Computed values

formula	space group	case	method	remark	result	measured
tetragonal ordered Ba0.5Sr0.25Ca0.25O	P4/mmm, #123	-	DFT-LDA	doubtful: the cell and its end members may not have kept one structure	mixing energy relative to Sr3CaO4 and Ba3CaO4 in the Pm-3m structure 35.19 meV per atom	-
rhombohedral ordered Hf0.5Zr0.5As0.5P0.5	R3m, #160	-	N12	-	E_form -1.4 eV per atom	-
cubic Al2Fe	Fd-3m, #227	Sn_{Al} (14-fold site), 1 of 16 replaced	HISS	-	DOS near E_F (about ±0.4 eV) 0.232 states/eV per atom; DOS spin polarization near E_F 36.86 %; M_tot per cell 15.07 Bohr magnetons; largest on-site spin moment 2.392 Bohr magnetons	-
triclinic In7P4Sb3	P1, #1	V_{Sb}^{0} (site 1 of 3), 28 atoms per supercell, pure elements as reference	DFT-LDA	doubtful: it includes the strain energy of another functional's geometry	energy of formation 2.3 eV	-
NiY2Ge	-	(010) slab, ~8 Å thick, indexed on the ordered crystal's axes	optB88-vdW	-	work function φ 3.0 eV	-
(110)-oriented orthorhombic Pd3Sr2 surface	Cmce, #64	9.7 Å thick film	r²SCAN	-	avg. NN distance r_NN 2.788 angstrom; geometric slab thickness excluding atomic radii 8.626 angstrom; separation of the closest pair of atoms 2.619 angstrom	-
(11-20)-oriented trigonal Cs2SiH6 surface	P-3m1, #164	11.5 Å thick film	HSE	-	surface formation energy 0.3 J/m^2	-
monoclinic Bi2Ag9Y	C2/m, #12	-	BEEF-vdW	-	DOS near E_F (about ±0.4 eV) 0.433 states/eV per atom	-
(11-20)-oriented trigonal TiCdTeO6 surface	P312, #149	10.3 Å thick film	HSEsol	-	ionization energy 8.6 eV	-
cubic BiIn7Au4	P-43m, #215	Cd_{In} (site 1 of 3), 1 of 14 replaced	HSE	-	DOS near E_F (about ±0.4 eV) 0.304 states/eV per atom	-
Ca5Ag	P4/mmm	(101) surface, 11.0 Å film	r²SCAN	-	calculated band gap E_g 0.0 eV	-
monoclinic ReTl2Br6	C2/m, #12	two-dimensional crystal, 1-layer-thick film	HSEsol	not the ground state	hole effective mass m_h* harmonically averaged over directions 1.183 m₀; largest on-site spin moment 2.220 Bohr magnetons	-
(100)-oriented tetragonal Al3TiN4 surface	I4/mmm, #139	4.1 Å thick film	GGA-PBEsol	-	DOS near E_F (about ±0.2 eV) 0.619 states/eV per atom	-
K5AuP2	P63/mmc	Rb substituting for K (next to 7 K and 4 P), 1 in 30	B3LYP	-	calculated width of the largest electronic gap close to E_F 1.558 eV; calculated E_gap (HOMO-LUMO) 1.558 eV	-
KScTi2O6	C2/c	Cd substituting for Sc, 1 in 4	GGA-PBEsol	-	M_tot per cell 1 Bohr magnetons; largest on-site spin moment 0.105 Bohr magnetons	-
rhombohedral Co9NbTa2	R-3m, #166	-	GGA-PBEsol	-	bulk modulus K 272 GPa	-
D0c Pt3Al	-	Bi substituting for Al, 1 in 8	rMS-RPBEl	-	DOS near E_F (about ±0.4 eV) 0.485 states/eV per atom	-
cubic CoMnSb	Fm-3m, #225	Pb_{Sb} (site 1 of 2), 1 of 8 replaced	HSE12s	-	DOS near E_F (about ±0.4 eV) 0.388 states/eV per atom; DOS spin polarization near E_F -40.38 %; M_tot per cell 49.16 Bohr magnetons; largest on-site spin moment 4.657 Bohr magnetons	-
(100)-oriented tetragonal CoRuSc4 surface	I422, #97	15.6 Å thick film	GGA-PBEsol	-	work function φ 2.6 eV	-
(100)-oriented tetragonal Al2CaTe4 surface	I422, #97	4.0 Å thick film	r²SCAN	-	surface formation energy 0.2 J/m^2	-
Zr6CuGa2	P31m	Cd substituting for Ga, 1 in 12	HSEsol	doubtful: the cells may differ in a second way, such as a distortion that only some of them made, so their differences needn't come from the stated change	DOS near E_F (about ±0.4 eV) 0.774 states/eV per atom	-
cubic InCoFeZr	F-43m, #216	Ta_{Zr}, with 25% tantalum	r²SCAN	-	DOS near E_F (about ±0.4 eV) 0.677 states/eV per atom	-
tetragonal Cu8P	I4/mmm, #139	-	TM	-	DOS near E_F (about ±0.2 eV) 0.323 states/eV per atom	-
monoclinic Ag5Pt7	C2/m, #12	V_{Pt}^{0} (next to 6 Ag and 6 Pt), Ag-rich limit, 36-atom supercell	GGA-PBEsol	-	energy of formation 1.8 eV	-
monoclinic FePSe	P2_1/c, #14	V_{Fe}^{0}, 48 atoms per supercell, pure elements as reference	HSE	-	energy of formation 2.6 eV	-
PbSnSe2	R-3m	(11-20) surface, 10.6 Å film	r²SCAN	-	calculated band gap E_g 0.0 eV	-
(100)-oriented tetragonal CuGd2O4 surface	I4/mmm, #139	7.7 Å thick film	optPBE-vdW	-	work function φ 5.0 eV	-
monoclinic In6P4AsSb	C2, #5	V_{P}^{0} (site 4 of 4), 36 atoms per supercell, pure elements as reference	r²SCAN+D3(BJ)-ATM	-	energy of formation 2.2 eV	-
Ni5Mn	-	(10-10) slab, thickness ≈ 7 Å, indexed as {11-20} in the underlying hexagonal cell, Co substituted for the outermost Ni	vdW-DF-cx	-	DOS near E_F (about ±0.2 eV) 1.266 states/eV per atom; DOS spin polarization near E_F -57.50 %; largest on-site spin moment 2.979 Bohr magnetons	-
W2MoGe2Si4	Fmm2	-	SevenNet-0 (machine-learned potential)	-	average volume per atom 14 Å³ per atom	-
(10-10)-oriented hexagonal RhIrTa surface	P6_3/mmc, #194	11.4 Å thick film	vdW-DF2	-	work function φ 3.9 eV	-
orthorhombic ZrCuKSe3	Cmcm, #63	As_{Se} (3-fold site), 1 of 18 replaced	HSE	-	calculated width of the largest electronic gap close to E_F 0.827 eV; calculated E_gap (HOMO-LUMO) 0.000 eV	undoped ZrCuKSe3 (Cmcm): band gap 0.9 eV (powder, diffuse reflectance)